First-principles data

crystal; space group; theory; bulk modulus B0 [GPa]; experiment
AlCuLiMg; F-43m; r2SCAN; 71; -
Y8C3O2; C2/m; r2SCAN; 85; -
Br48Er7LaNa24; P-1; r2SCAN+rVV10; 21; -
BiCo8F4O16P3; P1; r2SCAN+U; 114; -
Au4LaZn2; I4/mmm; r2SCAN; 112; -
Cu3LaSi2; P6/mmm; r2SCAN; 113; -
AgHf5Sn3; P63/mcm; r2SCAN+rVV10; 128; -
NdTe6Tl9; I4/m; r2SCAN+rVV10; 31; -
FeSb2Se4; C2/m; r2SCAN+rVV10; 31; -
theta-tantalum mononitride; P-6m2; r2SCAN; 361; bulk modulus 369 GPa (powder, synchrotron XRD in a diamond anvil cell to 41 GPa)
Sc2BiO; P63/mmc; r2SCAN+rVV10; 106; -
Mg3Pt5; Cmmm; r2SCAN; 169; -
double perovskite Ba2O6OsZn; -; r2SCAN; 144; -
N5Sc4Ta; Immm; r2SCAN; 242; -
GdPd3; Pm-3m; r2SCAN; 135; -
LaBiSe3; Pnma; r2SCAN+rVV10; 49; -
O6Sc3Y; Ia-3; PBEsol; 173; -
La5N8Th3; R-3m; r2SCAN; 150; -
Cu63Sn; Fm-3m; r2SCAN; 160; -
CoLa6Sn2; Fm-3m; r2SCAN; 41; -
AgCo4Sc5; P4/mmm; r2SCAN+rVV10; 98; -
brucite-type manganous hydroxide; -; r2SCAN+U+rVV10; 58; bulk modulus 37 GPa (CdI2-type layered hydroxide, high-pressure powder XRD)
Hf12N7Zr; R-3; r2SCAN; 187; -
Bi4Pt3Te2; P31m; r2SCAN+rVV10; 53; -